When a 2D form of W2Se3S (strained +4.8% along both in-plane axes) is calculated with GFN1-xTB (tight binding), the directionally averaged hole effective mass (harmonic mean) is 1.002 m_e, the E_strain is 51.52 meV per atom and the average in-plane stress σ2D (+ tensile, − compressive) is 5.102 N/m.
When TlCl (thallous chloride) (space group Cmcm, No. 63) (under biaxial strain of +0.5% in the (100) plane) is calculated with PBEsol, the average volume per atom is 29.2 Å³/atom. Experimentally, unstrained TlCl (Pm-3m) has a volume of 29.68 Å³/atom (diffraction).
We ran PET-MAD-S 1.6+D3(BJ) (machine-learned potential) on YSc2InN4 (space group R-3m) (-2.4% uniaxial strain along [0001]) and found that its E_strain is 7.448 meV per atom and its uniaxial stress (tension positive) is -8.122 GPa.
When Pt3Ti3Ge2Si (space group C222, No. 21) is calculated with PBE, the E_form is -0.88 eV/atom.
When In2CdF4 (space group I4/mmm) (on the lattice of In2FeF4) is calculated with HSE06, the theoretical E_gap is 3.00 eV.
We ran PBE on lonsdaleite (carbon) (space group P63/mmc, No. 194) and found that its theoretical E_gap is 3.30 eV. Experiment gives C (diamond, Fd-3m) a band gap of 5.45 eV.
When BiGaNi2 (space group Pmn21, No. 31) (under biaxial strain of +0.8% in the (001) plane) is calculated with PBE, the maximum first-shell bond length around nickel is 3.065 Å and the εzz (z normal to the (001) plane) is -0.907 %.
When Ta2WC3 (space group Cmcm) is calculated with r2SCAN+D3(BJ), the density of states within about 0.4 eV of the Fermi energy is 0.367 states/eV per atom.
We ran PBE on tetragonal sodium aluminium hydride (under biaxial strain of -3% in the (001) plane) and found that its lattice parameter along the a axis is 4.848 Å, its cell parameter along the c axis is 11.34 Å, its ρ_calc is 1.346 g/cm^3, its nearest-neighbor distance averaged over all atoms is 1.748 Å, its shortest center-to-vertex distance in the Al coordination polyhedron is 1.635 Å and its maximum first-shell bond length around aluminum is 1.635 Å. As measured, unstrained NaAlH4 (I41/a) has a density of 1.27 g/cm³. As measured, unstrained NaAlH4 (scheelite type, I41/a) has a = 5.024, c = 11.353 Å.
We ran PBEsol on GaIn3As3Sb (space group Pmm2, No. 25) (with the lattice vectors of In3GaP3Sb) and found that its nearest-neighbor distance averaged over all atoms is 2.510 Å and its average distance from the As site to its 4 nearest neighbors is 2.521 Å.
We ran r2SCAN on WSnO5 (space group Pmc21, No. 26) (uniaxial ε_[001] = +2%, ε⊥ = 0) and found that its nearest-neighbor distance averaged over all atoms is 1.844 Å, its shortest center-to-vertex distance in the O coordination polyhedron is 1.706 Å and its maximum first-shell bond length around oxygen is 1.974 Å.
We ran GFN1-xTB (tight binding) on AlGa5P3As3 (space group Pmm2, No. 25) (uniaxial strain ε = +1% along [001]) and found that its average volume per atom is 22.9 Å³/atom.
We ran r2SCAN+rVV10 on a 2D form of ZrSnS4 and found that its me* is 0.77 m_e.
When InScO3 (space group R3c, No. 161) (+1.5% (10-10) biaxial strain, out-of-plane dimension fixed) is calculated with PBEsol, the nearest-neighbor distance averaged over all atoms is 2.093 Å, the shortest center-to-vertex distance in the O coordination polyhedron is 2.076 Å and the maximum first-shell bond length around oxygen is 2.296 Å.
We ran rev-vdW-DF2 on a 2D form of SnGeO2 and found that its ionization potential is 5.82 eV.
When SnPbTe2 (space group R-3m, No. 166) is calculated with LDA (remark: without LO-TO splitting), the highest optical phonon frequency at Γ is 112 cm-1. When Pb0.5Sn0.5Te (alloy, cubic rocksalt, Fm-3m) is measured, the highest zone-centre phonon is 29.04 cm⁻¹ (5 K, inelastic neutron scattering).
We ran PBE+D3(BJ) on ScLuO2Br2 (space group P4mm, No. 99) (under biaxial strain of -3.6% in the (001) plane) and found that its lowest Γ-point phonon frequency excluding acoustic modes (imaginary reported as negative) is 58.49 cm-1, its average high-frequency dielectric constant is 4.555, its n_avg (long-wavelength limit, mean over directions) is 2.134 and its Δn (ne − no) is -0.205.
When SnCuAg2 (space group I-4m2, No. 119) is calculated with PBE (remark: doubtful), the mean Fermi speed is 9.201 10⁵ m/s.
When Fe5CoPtNi (space group P4/mmm) is calculated with PBE (remark: doubtful: it includes the strain energy of another functional's geometry), the E_form is -0.03 eV/atom.
When zinc-blende cadmium(II) telluride (space group F-43m, No. 216) (uniaxial strain ε = -0.5% along [111]) is calculated with r2SCAN+D3(BJ), the average volume per atom is 34.2 Å³/atom. In the lab, unstrained CdTe (F-43m) shows a volume of 34.01 Å³/atom (diffraction).
We ran HSE06 on AlB3N4 (space group P-6m2) and found that its theoretical E_gap is 3.78 eV.
We ran PBE on a 2D form of NbSSe and found that its density of states within about 0.2 eV of the Fermi energy is 0.924 states/eV per atom and its average two-dimensional elastic modulus E2D is 87.49 N/m.
We ran PBE on β-carborundum (remark: doubtful: it includes the strain energy of another functional's geometry) and found that its energy relative to the P3m1 phase is 0.32 meV per atom.
We ran PBEsol on cubic HfO2 (space group Fm-3m) and found that its directionally averaged hole effective mass (harmonic mean) is 0.707 m_e.
We ran vdW-DF on beta-tin elemental silicon (space group I41/amd, No. 141) and found that its density of states within about 0.2 eV of the Fermi energy is 0.374 states/eV per atom and its mean Fermi speed is 12.16 10⁵ m/s.
We ran PBE on Cd3BaTe4 (space group Pm-3m, No. 221) and found that its ρ_calc is 6.028 g/cm^3, its nearest-neighbor distance averaged over all atoms is 3.237 Å, its lattice parameter along the a axis is 6.474 Å and its average distance from the Te site to its 6 nearest neighbors is 3.237 Å.
We ran SevenNet-l3i5 (machine-learned potential) on Pb2OF2 (space group Cmmm, No. 65) and found that its average volume per atom is 18.4 Å³/atom. In the lab, Pb2OF2 (P42/nmc) shows a volume of 19.02 Å³/atom (diffraction).
We ran PBE on Al6GaAs6Sb (space group R3m, No. 160) (-1.5% (0001) biaxial strain, out-of-plane dimension fixed) (remark: doubtful: the gap is so narrow that the bands may be inverted) and found that its directionally averaged hole effective mass (harmonic mean) is 0.252 m_e.
We ran MACE-MPA-0 (machine-learned potential) on Ni3Pt2Fe3 (space group P4mm, No. 99) (uniaxial strain ε = -4.5% along [110]) and found that its average volume per atom is 12.5 Å³/atom.
We ran LDA on V2Ti2HfN5 (space group R-3m, No. 166) and found that its density of states within about 0.2 eV of the Fermi energy is 0.506 states/eV per atom.
We ran PBE+D3(BJ) on AlB7N8 (space group Cm, No. 8) (at 1 GPa) and found that its average volume per atom is 9.4 Å³/atom.
When ZrTiO4 (space group Cmmm, No. 65) (at 5 GPa) is calculated with rigid-ion Morse (force field), the average volume per atom is 11.4 Å³/atom.